Computed values

According to PET-OMAD-S (machine-learned potential), a nanosheet of GeS has a lowest q = 0 optical phonon frequency ν_opt (minus sign if imaginary) of 85.68 cm-1. At the PET-MAD-S 1.6 (machine-learned potential) level, NbSiCSn (P3m1) shows a c11 of 107.6 GPa, a c12 of 104.3 GPa, a c13 of 76.13 GPa, a c33 of 357.3 GPa and a c44 of -87.98 GPa. According to PBEsol, CrGa2O4 (Fd-3m) (remark: not the ground state; doubtful: it includes the strain energy of another functional's geometry) has a formation energy of -1.67 eV/atom. At the r2SCAN level, hexagonal Sc2H3P3O9 (No. 176) shows a volume per atom of 13.8 Å3/atom. In the lab, it shows a volume of 13.52 Å³/atom (293 K, diffraction).